Simulation summary

GGA-PBEsol gives Mn3Ga (space group Fm-3m) (on the lattice of Mn3Si) an average nearest-neighbour interatomic distance of 2.417 angstrom and an average nearest-neighbor distance at the 8-coordinate Ga site of 2.417 angstrom. GGA-PBEsol gives hexagonal Ag$_7$AuIn$_4$ (space group #187) (at 8 gigapascals) a volume per atom of 17.3 A^3/atom. PET-MAD-S 1.6 (machine-learned potential) gives Na3Li3As2 (space group P3m1) a lowest optical phonon frequency at Γ (imaginary shown as negative) of 52.36 cm-1. GGA-PBE gives monoclinic AgPSe$_2$ (space group #12) an E$_{form}$ of -0.03 eV per atom. r²SCAN gives tetragonal CsSnIBr$_2$ (space group #123) (under uniaxial strain of +2% in the [110] direction) a strain energy of 1.153 meV atom⁻¹ and a uniaxial tensile stress (negative in compression) of 0.456 GPa. r²SCAN gives orthorhombic LiBiTeO$_6$ (space group #74) an electron effective mass m* of 0.37 m_0. r2SCAN+D3(BJ) gives gamma-GaSe ((0001) in-plane biaxial strain of -1%) a volume per atom of 24.1 A^3/atom. Experimentally, unstrained GaSe (P63/mmc) has a volume of 24.13 Å³/atom (diffraction). PET-OMat-S (machine-learned potential) predicts that L11 PtPd (space group #166) ((0001) in-plane biaxial strain of -1%) has a volume per atom of 15.2 A^3/atom. GGA-PBE gives orthorhombic V$_2$TaNbO$_8$ (space group #44) (under uniaxial strain of -0.8% in the [010] direction) a net magnetization of 0.33 μB per atom. GGA-PBEsol predicts that NiAl (space group Cmcm) has a density ρ of 5.813 g/cm3, an average nearest-neighbour interatomic distance of 2.371 angstrom, a unit-cell parameter a of 2.639 angstrom, a unit cell dimension b of 9.205 angstrom, a cell parameter along the c axis of 4.030 angstrom and an average nearest-neighbor distance at the 2-coordinate Al site of 2.424 angstrom. In experiments on NiAl (Pm-3m), the density is 5.86 g/cm³. GGA-PBE predicts that C54 TiSi2 (space group Fddd) (+1.5% biaxial strain in the (001) plane) has a unit-cell parameter a of 4.874 angstrom, a unit cell dimension b of 8.386 angstrom, a cell parameter along the c axis of 8.526 angstrom, a density ρ of 3.966 g/cm3, an average nearest-neighbour interatomic distance of 2.546 angstrom and a d$_{min}$(Ti–first shell) of 2.560 angstrom. Experimentally, TiSi2 (Fddd) has a = 4.8, b = 8.27, c = 8.55 Å (quoted from Rosenkranz and Frommeyer, on the paper's own axes). Experimentally, unstrained TiSi2 (Fddd) has a density of 4.043 g/cm³. PET-MAD-S 1.6 (machine-learned potential) gives Ge3Si3N8 (space group C2) (-1% uniaxial strain along [100]) a volume per atom of 10.3 A^3/atom. GGA-PBE gives tetragonal Fe$_9$Si$_4$C$_2$ (space group #121) an E$_{form}$ of -0.08 eV per atom. r²SCAN predicts that orthorhombic ordered Mg$_{0.5}$Zn$_{0.5}$F$_2$ (space group #65) (remark: doubtful) has a harmonic mean of the directional hole effective masses of 2.286 m_0. GGA-PBEsol predicts that hexagonal ScMnSi (space group #189) (ferromagnetic (0001) sheets with alternating magnetization) has a computed band gap of 0.00 eV. optB88-vdW gives tetragonal YAlGa$_2$N$_4$ (space group #82) (uniaxial ε_[001] = +1.6%, ε$_⊥$ = 0) a harmonic mean of the directional hole effective masses of 1.829 m_0. PBE+U predicts that rhombohedral Cs$_2$NaCr$_3$F$_{12}$ (space group #166) has a unit-cell parameter a of 7.486 angstrom and a cell parameter along the c axis of 18.88 angstrom. GGA-PBE gives a sheet of InSe a unit-cell parameter a of 4.069 angstrom, an average nearest-neighbour interatomic distance of 2.675 angstrom, a separation of the outermost nuclei along the surface normal of 5.375 angstrom, a d$_{min}$(In–first shell) of 2.675 angstrom and a longest In bond length in the first coordination shell of 2.816 angstrom. GGA-PBE predicts that α-Cs$_3$Sb$_2$Cl$_9$ (space group #164) has a volume per atom of 35.8 A^3/atom. Measurements on Cs3Sb2Cl9 (P321) find a volume of 33.68 Å³/atom (diffraction). GGA-PBE predicts that an ultrathin sheet of ordered Zr$_{0.5}$Ti$_{0.5}$Te$_2$ has an electronic DOS in a window of about ±0.2 eV centered on the Fermi energy of 0.416 states/eV per atom. GW (G₀W₀@PBEsol) predicts that trigonal Ca$_2$AsCl (space group #156) has a computed band gap of 2.48 eV. r²SCAN gives hexagonal Mn$_5$Si$_3$ (space group #193) ((0001) in-plane biaxial strain of -1.5%) an electronic DOS in a window of about ±0.4 eV centered on the Fermi energy of 0.934 states/eV per atom, a strain energy of 9.128 meV atom⁻¹ and a half-trace of the in-plane stress tensor (compression negative) of -8.558 GPa. PET-OMat-S (machine-learned potential) predicts that FeB-type ZrSi (under biaxial strain of +3% in the (001) plane, other dimensions fixed) has a strain energy of 29.43 meV atom⁻¹ and a half-trace of the in-plane stress tensor (compression negative) of 8.333 GPa. GGA-PBEsol predicts that an ultrathin sheet of VHfS$_2$Se$_2$ has a net magnetization of 0.18 μB per atom. PET-OMAD-S (machine-learned potential) predicts that hexagonal GaN (under uniaxial strain of -2.4% in the [1$\bar{1}$00] direction) has a strain energy of 5.737 meV atom⁻¹ and a uniaxial tensile stress (negative in compression) of -6.543 GPa. rev-vdW-DF2 gives h-BN (under uniaxial strain of -1% in the [1$\bar{1}$00] direction) a strain energy of 2.442 meV atom⁻¹ and a uniaxial tensile stress (negative in compression) of -8.528 GPa. DFT-LDA predicts that orthorhombic NbVSe$_4$ (space group #65) (remark: not the ground state) has an electronic DOS in a window of about ±0.2 eV centered on the Fermi energy of 0.856 states/eV per atom, a spin polarization near E$_F$ of 38.07 % and a maximum local spin moment of 1.120 Bohr magnetons. GGA-PBEsol predicts that tetragonal SrCaTi$_2$O$_6$ (space group #121) ((001) in-plane biaxial strain of -1.2%) (remark: doubtful) has an electron effective mass m* of 0.85 m_0. WC gives cubic ErAs (space group #225) (remark: not the ground state; doubtful: the run may have ended in a false, metastable or unconverged electronic or spin state) an electronic DOS in a window of about ±0.2 eV centered on the Fermi energy of 8.558 states/eV per atom, a mean Fermi speed of 0.359 10⁵ m/s and a spin polarization near E$_F$ of -95.66 %. SevenNet-0 (machine-learned potential) gives hexagonal HfNbN$_2$ (space group #187) a C44 of 117.1 GPa, a Poisson's ratio (Voigt–Reuss–Hill average) of 0.352, an isotropic aggregate V$_P$ of 6.163 km s⁻¹, a transverse acoustic velocity v$_T$ in polycrystalline form of 2.944 km s⁻¹ and a Debye temperature from elastic wave velocities of 439.8 K. PET-OMat-S (machine-learned potential) predicts that Al2PAs (space group R3m) has a Hill shear modulus of 42.78 GPa, a VRH-averaged elastic modulus E of 107.5 GPa, an energy per atom referenced to the Cm structure of 2.21 meV atom⁻¹, a Poisson's ratio (Voigt–Reuss–Hill average) of 0.257, a Vickers hardness predicted by an empirical model of 6.460 GPa and an isotropic aggregate V$_P$ of 6.609 km s⁻¹. DFT-LDA predicts that trigonal TaWS$_2$Se$_2$ (space group #156) has an E$_{form}$ of -0.90 eV per atom.